1. VTl3I6 (R3, rhombohedral), u: 6.5, double counting: following, kelvin: 600: PBEsol+DMFT at 600 K with U = 6.5 eV, paramagnetic gap in the paramagnetic DMFT spectral function 0.4 eV, DMFT long-time local moment along one axis in the paramagnetic state, maximum over sites 2.2 μB, largest instantaneous local magnetic moment along one axis from DMFT 2.45 μB
2. GaSrLiH6 (F-43m, cubic): DFT (r2SCAN) calculated density 2.83 g/cm^3, atomisation energy per atom 2.51 eV atom⁻¹
3. CrNaRb2F5 (P4/mmm, tetragonal): r2SCAN+U formation enthalpy -2.88 eV atom⁻¹
4. palladium diphosphide (Pnma, orthorhombic): DFT (r2SCAN) formation enthalpy -0.43 eV atom⁻¹
5. ScAlN2 (R-3m): DFT (PBE) calculated density 4.16 g/cm^3, energy relative to competing phases 172 meV per atom, atomisation energy per atom 5.99 eV atom⁻¹
6. CsCd2AlTe4 (C2221): DFT (r2SCAN) magnetization M 0.00 μ_B/atom
7. BaNa2Se2 (Pnma, orthorhombic): r2SCAN+rVV10 calculated density 3.96 g/cm^3, energy relative to competing phases 114 meV per atom, atomisation energy per atom 3.57 eV atom⁻¹
8. CoCa4O5 (R-3m, rhombohedral): r2SCAN+U computed minimum vertical gap between the valence and conduction bands 3.27 eV
9. SrRu2As2 (I4/mmm): DFT (PBEsol) volume 19.0 Å^3/atom
10. NiNa3H5 (P4/nmm, tetragonal): DFT (PBE) magnetization M 0.00 μ_B/atom
11. CrB-type GaLa: DFT (r2SCAN) calculated density 6.18 g/cm^3, energy relative to competing phases -14 meV per atom, atomisation energy per atom 4.08 eV atom⁻¹, total DOS at the Fermi energy 0.65 per eV per atom
12. OsMn2NiO6 (P1, triclinic): r2SCAN+U calculated density 7.11 g/cm^3
13. BiTlTi6 (Pm-3, cubic): DFT (PBEsol) calculated density 8.19 g/cm^3, total DOS at the Fermi energy 1.73 per eV per atom
14. Ca3Na2Sb4 (P21, monoclinic): hybrid DFT (HSE06) computed energy gap 0.86 eV
15. potassium tetrachlorochromate(II) (Cmce, orthorhombic): DFT (PBE) volume 28.1 Å^3/atom
16. Ga4Na2O7 (P-3, trigonal): DFT (r2SCAN) volume 11.6 Å^3/atom
17. MoNbLiO6 (P-421m, tetragonal): DFT (PBE) calculated density 4.66 g/cm^3, energy relative to competing phases 38 meV per atom, atomisation energy per atom 6.03 eV atom⁻¹
18. ThK2O3 (P63/mcm, hexagonal): DFT (r2SCAN) calculated density 5.16 g/cm^3, energy relative to competing phases 151 meV per atom, atomisation energy per atom 5.34 eV atom⁻¹ [experiment: ThK2O3 (monoclinic, Li2TiO3 type, C2/c): density 5.4 g/cm³ (experimental density)]
19. ZrMgLi2O4 (I-4m2, tetragonal): DFT (r2SCAN) ε_elec from r2SCAN 3.72
20. CoMn3N (Pm-3m, cubic): DFT (r2SCAN) formation enthalpy -0.29 eV atom⁻¹
21. iron orthoniobate (C2/m, monoclinic): r2SCAN+U volume 11.2 Å^3/atom [experiment: volume 12.11 Å³/atom (diffraction)]
22. Cu2MnSrAs2 (P4/nmm, tetragonal): DFT (r2SCAN) formation enthalpy -0.50 eV atom⁻¹
23. Rb2V2F11 (I4/mmm): DFT (r2SCAN) formation enthalpy -3.10 eV atom⁻¹
24. Ag2K5Se2Cl3 (I4/mmm, tetragonal): rev-vdW-DF2 volume 28.6 Å^3/atom
25. Ag2CsPS4 (I222, orthorhombic): r2SCAN+rVV10 volume 25.1 Å^3/atom
26. PaInO4 (C2/c, monoclinic): r2SCAN+rVV10 formation enthalpy -3.07 eV atom⁻¹
27. Be2Fe2Th (Fmmm, orthorhombic): DFT (r2SCAN) maximum on-site magnetic moment 2.27 μB, μ_0M_s 0.63 T, absolute value of the spin polarization at EF 5 %, energetic preference for ferromagnetism over the lowest-lying alternative ordering 14.4 meV per magnetic atom
28. K2CoO3 (C2/m): r2SCAN+U maximum on-site magnetic moment 2.83 μB, μ_0M_s 0.00 T, energetic preference for ferromagnetism over the lowest-lying alternative ordering -92 meV per magnetic atom
29. Zr3Mg2 (I4/mmm, tetragonal): DFT (r2SCAN) formation enthalpy -0.01 eV atom⁻¹
30. Cr3Si-type V3Ge: DFT (PBE) B0 185 GPa [experiment: bulk modulus 176.7 GPa (A15, 4 K, adiabatic)]
31. Cs2AcN3Te2 (P-3m1, trigonal): r2SCAN+rVV10 magnetization M 0.00 μ_B/atom
32. V3LiO6 (Pnnm, orthorhombic): DFT (r2SCAN) magnetization M 0.40 μ_B/atom